DFT results

[HSE06] Ba2WCuO6 (I4/mmm): calculated energy gap = 2.99 eV
[PBEsol] Y5Ti3N8 (R-3m): DOS near E_F (about ±0.4 eV) = 0.268 states/eV per atom
[PET-OMAD-S (machine-learned potential)] Au3Sn4 (C2/m) (remark: without LO-TO splitting): highest-frequency Γ mode without LO–TO splitting = 146 cm-1
[HSE06+D3] C5H6N2O4 (P-1), (010) biaxial strain, ε = +1%: calculated energy gap = 4.96 eV
[r2SCAN] YCr2Si2 (I4/mmm): E_f = -0.58 eV atom⁻¹
[LDA] WTiIr2O8 (Cmm2), (100) biaxial strain, ε = +0.5%: energy relative to the unstrained structure = 1.026 meV atom⁻¹, direction-averaged in-plane stress σ_ip (positive for tension) = 3.088 GPa
[r2SCAN] CaMgCu2P2 (P-3m1): a = 3.964 angstrom, lattice parameter c = 7.347 angstrom, mass density = 4.208 g cm⁻³, nearest-neighbor distance averaged over all atoms = 2.492 angstrom
[HSE03] cubic SrSnO3 (Pm-3m), (111) biaxial strain, ε = +1.5%: calculated energy gap = 2.59 eV; vs measured: unstrained SrSnO3 (Pnma): band gap 4.1 eV
[r2SCAN] Mo5Co (Cmmm): magnetization M = 0.40 Bohr magnetons per atom
[SevenNet-l3i5 (machine-learned potential)] Fe9Al8In4 (P1): mean atomic volume = 15.0 Å³/atom
[r2SCAN] ScPdNS (P4/mmm): mean atomic volume = 14.2 Å³/atom
[PBEsol] Ir3B2 (Imma): a = 2.818 angstrom, b-axis lattice constant = 5.707 angstrom, lattice parameter c = 14.45 angstrom, mass density = 17.10 g cm⁻³, nearest-neighbor distance averaged over all atoms = 2.109 angstrom
[optPBE-vdW] C8H4N2Se2 (P21/c), in the unit cell of C8H4N2S2 (remark: doubtful): effective mass of electrons = 6.45 m₀
[PBEsol] B7NP6 (I-4m2), (001) biaxial strain, ε = +1.5%: hole effective mass (harmonic mean over directions) = 0.326 m₀, energy relative to the unstrained structure = 5.832 meV atom⁻¹, direction-averaged in-plane stress σ_ip (positive for tension) = 5.821 GPa
[PBEsol] CrAu7 (P4/mmm): DOS near E_F (about ±0.2 eV) = 0.322 states/eV per atom, electron spin polarization in an energy window around E_F = -7.16 %, largest on-site spin moment = 3.606 μB
[r2SCAN] ordered BeS0.5Se0.5 (I-42d), (100) biaxial strain, ε = -1%: mean atomic volume = 15.6 Å³/atom
[revM06] half-Heusler ThRhSb: mean atomic volume = 24.9 Å³/atom
[r2SCAN] C6H5NO3 (P21/m), pressurized to 1 GPa: effective mass of electrons = 1.95 m₀
[MACE-MPA-0 (machine-learned potential)] NbCo2Al6 (Fmmm): mean atomic volume = 14.1 Å³/atom
[MACE-MPA-0 (machine-learned potential)] HfNbCS (P3m1): E_f = -1.10 eV atom⁻¹
[r2SCAN] Fe3CoSi4 (R3): magnetization M = 0.40 Bohr magnetons per atom
[r2SCAN] MnCrF6 (R-3), in the unit cell of CdCrF6: magnetization M = 0.88 Bohr magnetons per atom
[HSE06] ordered Mg0.5Cd0.5SiAs2 (Fmm2): calculated energy gap = 0.68 eV
[HSE06+D3] C6H4N2O (P21/c), pressurized to 0.5 GPa: a = 7.784 angstrom, b-axis lattice constant = 5.903 angstrom, lattice parameter c = 11.39 angstrom, mass density = 1.525 g cm⁻³, nearest-neighbor distance averaged over all atoms = 1.147 angstrom, shortest bond length from O to its first coordination sphere = 1.284 angstrom; vs measured: C6H4N2O (P21/c): a = 7.874, b = 6.058, c = 11.628 Å (single crystal, 295 K, single-crystal X-ray diffraction, on the paper's own axes)